{"formula": "Sc2Ge", "sg": "P63/mmc, No. 194", "xc": "r²SCAN-L", "V/N [Å³/atom]": 19.5}
{"formula": "CaCoOS", "sg": "Cmc21, No. 36", "case": "+4.5% shear strain between [010] and [100]", "xc": "DFT (PBEsol)", "ω_max(Γ) of the simulation cell [cm⁻¹]": 603.0, "max. atomic spin moment ms [μ_B]": 1.812, "energy relative to the unstrained structure [meV atom⁻¹]": 3.638, "stress in shear [GPa]": 1.659, "lab value": "unstrained CaCoOS (P63mc): ordered moment 2.72 μB (for Co, 8 K, neutron powder diffraction)"}
{"formula": "TiSTe", "sg": "P-6m2, No. 187", "xc": "r²SCAN+D3(BJ)", "V/N [Å³/atom]": 22.9}
{"formula": "Ca3SeO6", "sg": "R-3", "xc": "TM", "me* [m0]": 0.61}
{"formula": "TiCu2", "sg": "P6/mmm", "xc": "DFT (PBEsol)", "D(E) averaged from about 0.2 eV below to about 0.2 eV above EF [states/eV per atom]": 0.699, "mean magnitude of the group velocity on the Fermi surface [10⁵ m/s]": 4.098, "GH [GPa]": 65.20, "Young's modulus (Voigt–Reuss–Hill average) [GPa]": 171.4, "C11 [GPa]": 280.6, "C12 [GPa]": 120.6}
{"formula": "Pd3TeS5", "sg": "Cm, No. 8", "xc": "HSE06+D3(BJ)", "D(E) averaged from about 0.4 eV below to about 0.4 eV above EF [states/eV per atom]": 0.189}
{"formula": "RuO2", "sg": "P42/mnm", "case": "-2.25% biaxial strain in the (001) plane", "xc": "mBEEF", "V/N [Å³/atom]": 10.1, "lab value": "unstrained RuO2 (P42/mnm): volume 10.45 Å³/atom (diffraction)"}
{"formula": "NbRuMo", "sg": "P3m1", "xc": "r2SCAN meta-GGA", "V/N [Å³/atom]": 15.7}